Formula & Symmetry & Case & Functional & Remark & Result & lab value \\
\hline
tetragonal NiMn & P4/mmm & in the unit cell of IrMn & SevenNet-0 (machine-learned potential) & - & modulus of rigidity (Hill average) 12.42 GPa; VRH Young's modulus 35.77 GPa; single-crystal elastic constant C11 126.9 GPa; single-crystal elastic constant C12 93.03 GPa; single-crystal elastic constant C13 89.18 GPa; single-crystal elastic constant C33 107.9 GPa & - \\
rutile stannic oxide & P4$_{2}$/mnm & under 8 GPa pressure & DFT-LDA & - & electron effective mass m* 0.22 m_e & SnO2 (P42/mnm) at ambient pressure: electron mass 0.3 m_e (density-of-states) \\
tetragonal NiCuAl$_{2}$ & P4/mmm & -0.5% equibiaxial strain in (100) & DFT (PBE) & - & V/N 13 Å^3/atom & - \\
cubic Al$_{4}$Sb$_{3}$P & P$\bar{4}$3m & - & HSE06@PBE & - & theoretical minimum direct band gap 1.540 eV & - \\
cubic ZrPtSi & F$\bar{4}$3m & - & DFT (PBEsol) & - & modulus of rigidity (Hill average) 68.90 GPa; VRH Young's modulus 182.7 GPa; single-crystal elastic constant C11 246.4 GPa; single-crystal elastic constant C12 138.5 GPa; single-crystal elastic constant C44 81.18 GPa & - \\
In8Te3Se3S2 & Pm & +2% biaxial strain in the (001) plane, other dimensions held & PBE+D3(BJ) & - & elastic strain energy 5.568 meV/atom; average in-plane stress (tensile positive) 1.383 GPa & - \\
trigonal ScLuO$_{3}$ & P$\bar{3}$m1 & - & DFT (PBEsol) & - & electron effective mass m* 1.13 m_e & - \\
rocksalt indium(III) nitride & Fm$\bar{3}$m & -1.5% equibiaxial strain in (001) & RPBE & - & electronic DOS in a window of about ±0.2 eV centered on the Fermi energy 0.014 states/eV per atom; elastic strain energy 4.909 meV/atom; average in-plane stress (tensile positive) -3.979 GPa & - \\
trigonal In$_{2}$PAs & P3m1 & - & GFN1-xTB (tight binding) & - & V/N 27 Å^3/atom & - \\
monoclinic YScN$_{2}$ & Cm & - & DFT (PBE) & - & density ρ 5.109 g/cc; average nearest-neighbor distance 2.310 Å; unit cell dimension a 11.56 Å; cell length b 6.683 Å; unit-cell parameter c 5.777 Å; angle β between the conventional lattice vectors a and c 109.5 deg & - \\
orthorhombic Mn$_{2}$Co$_{3}$Pt & Cmmm & - & SevenNet-0 (machine-learned potential) & - & ΔH$_{f}$ 0.0 eV/atom & - \\
willemite-II trisilicon tetranitride & I$\bar{4}$3d & - & PET-MAD-S 1.6 (machine-learned potential) & - & modulus of rigidity (Hill average) 154.5 GPa; VRH Young's modulus 386.5 GPa; single-crystal elastic constant C11 380.0 GPa; single-crystal elastic constant C12 197.9 GPa; single-crystal elastic constant C44 220.2 GPa; ν$_{VRH}$ 0.251 & Si3N4 (P63/m): Poisson's ratio 0.27 (ceramic, 298 K, hot-pressed with Y2O3 sintering aid); Si3N4 (hexagonal): Young's modulus 304 GPa; Si3N4 (phase not stated): shear modulus 123 GPa (isotropic average) \\
orthorhombic InAu$_{3}$O$_{2}$ & Pmma & - & optB88-vdW & doubtful: it relaxed to a cell whose proportions differ from the given one's by over 8% & electronic DOS in a window of about ±0.4 eV centered on the Fermi energy 0.213 states/eV per atom & - \\
Ge3Si5C5Sn3 & R3m & - & PET-OMat-S (machine-learned potential) & - & ΔH$_{f}$ 0.5 eV/atom & - \\
monoclinic HfGeO$_{4}$ (hafnium germanate) & Pc & - & r2SCAN meta-GGA & - & theoretical minimum direct band gap 4.633 eV & - \\
trigonal Fe$_{2}$PdMn & P3m1 & -1% equibiaxial strain in (0001) & r2SCAN meta-GGA & not the ground state & theoretical E$_{g}$ 0.0 eV & - \\
cubic MnCo$_{2}$Ga & Fm$\bar{3}$m & in the unit cell of MnCo$_{2}$Sb & PET-OMat-S (machine-learned potential) & - & v$_{L}$ (polycrystal) 4.308 km/s; S-wave velocity of the polycrystalline material 2.586 km/s; elastic Debye temperature θ$_{D}$ 357.4 K & unstrained MnCo2Ga (L21 full Heusler, Fm-3m): Debye temperature 360 K (single crystal, calorimetric, specific heat) \\
B2 RuAl & Pm-3m & - & PET-OMat-S (machine-learned potential) & - & bulk modulus B 195 GPa & bulk modulus 208 GPa \\
orthorhombic Ta$_{2}$O$_{5}$ (tantalum(V) oxide) & Pmm2 & +2% equibiaxial strain in (001) & PET-OMat-S (machine-learned potential) & - & elastic strain energy 12.21 meV/atom; average in-plane stress (tensile positive) 7.763 GPa & - \\
Bi$_{3}$SbTe$_{6}$ & - & 2D sheet & rSCAN & - & CBM depth below vacuum 4.5 eV & - \\
SiC & P63/mmc & - & DFT-LDA & - & electron effective mass m* 0.17 m_e & SiC (phase not stated): electron mass 0.6 m_e (mean value) \\
Sn4S5Se3 & Cm & -0.8% biaxial strain in the (001) plane & DFT (PBEsol) & - & V/N 24 Å^3/atom & - \\
tetragonal PtNi$_{3}$CuAl$_{3}$ & P4mm & - & DFT-LDA & doubtful: it includes the strain energy of another functional's geometry & ΔH$_{f}$ -0.6 eV/atom & - \\
rhombohedral GeSnN$_{2}$ & R$\bar{3}$m & - & SevenNet-l3i5 (machine-learned potential) & - & modulus of rigidity (Hill average) 57.52 GPa; VRH Young's modulus 158.3 GPa; single-crystal elastic constant C11 317.7 GPa; single-crystal elastic constant C12 155.8 GPa; single-crystal elastic constant C13 166.5 GPa; single-crystal elastic constant C33 302.1 GPa & - \\